Calculated properties

Within GGA-PBE, Ba2SrTi3O9 (space group P4/mmm) (remark: doubtful) is found to have a hole effective mass (harmonic mean over directions) of 1.171 m_0. Within r2SCAN meta-GGA, PdCoFe2 (space group P4/mmm, #123) (+4.5% [100]/[001] shear strain) is found to have a net magnetization of 2.08 μB per atom. rutile GeO2 (+1.6% [100] uniaxial strain, lateral dimensions fixed) was studied in GGA-PBE, where its hole effective mass (harmonic mean over directions) equals 1.436 m_0, its E(ε) − E(0) equals 1.851 meV/atom and its axial stress under uniaxial loading (tensile positive) equals 3.926 GPa. InGaYN3 (space group P3m1, #156) was studied in GGA-PBEsol, where its cell volume per atom equals 12.1 Å³/atom. Within GGA-PBEsol, Sn3SiO8 (space group R-3, #148) is found to have an enthalpy of formation of -1.87 eV/atom. Within GGA-PBE, CdSnS2 (space group P4/mmm, #123) is found to have a Debye temperature ΘD from the average sound velocity of 275.4 K. TaNbN2 (space group P-6m2) (-1.5% biaxial strain in the (0001) plane) was studied in LDA (VWN), where its calculated band gap equals 0.00 eV. Within GGA-PBE, IrNi3Ge2Si2 (space group Pm) (+1% biaxial strain in the (001) plane) is found to have a lattice parameter a of 5.400 Å, a lattice parameter b of 3.474 Å, a c of 5.862 Å, a ρ of 8.604 g/cm^3, a ⟨dNN⟩ of 2.351 Å and a shortest Si–neighbor distance in the first coordination shell of 2.301 Å. Measurements on Ga2HgSe4 (I-4) find a smallest direct gap of 1.95 eV (thiogallate, 300 K, optical). Within GW (G0W0@PBE), defect chalcopyrite Ga2HgSe4 is found to have a calculated lowest direct band-gap energy E_dir of 1.778 eV. In the lab, unstrained Cu2O (Pn-3m) shows a band gap of 2.1 eV (298 K). Cu2O (space group Pn-3m, #224) (+1.5% [001] uniaxial strain) was studied in HSEsol, where its calculated band gap equals 1.88 eV. A 2D sheet of TiSeTe was studied in PBEsol+SOC, where its average DOS within approximately ±0.2 eV of the Fermi level equals 0.446 states/eV per atom. Within PET-OMat-S+D3(BJ) (machine-learned potential), Li7NbAs4 (space group C2/c) is found to have an enthalpy of formation of -0.69 eV/atom. Pd3Pt2Ge2Si3 (space group P3m1, #156) (at a pressure of 5 GPa) was studied in LAK, where its average DOS within approximately ±0.2 eV of the Fermi level equals 0.376 states/eV per atom. ZnPbTe2 (space group R-3m, #166) was studied in PET-OMAD-S (machine-learned potential), where its G_Hill equals 17.81 GPa, its Young's modulus E in the Hill approximation equals 47.70 GPa, its elastic modulus C11 equals 67.35 GPa, its elastic modulus C12 equals 38.55 GPa, its elastic modulus C13 equals 38.34 GPa and its elastic modulus C33 equals 81.06 GPa. When Sn3Ba (P63/mmc) is measured, the volume is 30.93 Å³/atom (120 K, diffraction). Sn3Ba (space group Pm-3m, #221) was studied in SevenNet-l3i5 (machine-learned potential), where its cell volume per atom equals 31.2 Å³/atom. Zr2SrBaO6 (space group Amm2, #38) was studied in GGA-PBEsol, where its me* equals 0.58 m_0. AlIn2As3 (space group I-4m2, #119) was studied in r2SCAN meta-GGA (remark: without LO-TO splitting), where its maximum zone-center phonon frequency (no LO-TO splitting) equals 350 cm-1. Ti3HfSi4 (space group P21/m, #11) was studied in r²SCAN+rVV10 (remark: doubtful: it includes the strain energy of another functional's geometry), where its energy relative to the Pm ordering with 30% unlike pairs equals 3.230 meV/atom. LaPt2Si (space group R-3m) was studied in SCAN, where its average DOS within approximately ±0.2 eV of the Fermi level equals 0.428 states/eV per atom and its average Fermi velocity equals 6.398 10⁵ m/s. Experiment gives Si3N4 (amorphous) an electron mass of 0.5 m_e (film, approximate value). α-Si3N4 (space group P31c, #159) (-1.5% [0001] uniaxial strain) was studied in PW91, where its me* equals 0.67 m_0. Within rev-vdW-DF2, HfGeTe4 (space group Cmc21, #36) ((010) in-plane biaxial strain of +1.5%, no out-of-plane cell relaxation) is found to have an E(ε) − E(0) of 3.787 meV/atom and an avg. in-plane stress (+ = tension) of 1.296 GPa. Within PET-OMat-S (machine-learned potential), SnPbPCl (space group R3m, #160) is found to have a cell volume per atom of 28.0 Å³/atom. Within DFT-LDA, Al4GaAs5 (space group Imm2, #44) is found to have an enthalpy of formation of -0.43 eV/atom. Within GGA-PBEsol, Sn2CuAg5 (space group Pmm2, #25) (-0.75% [100] uniaxial strain) is found to have a cell volume per atom of 17.4 Å³/atom.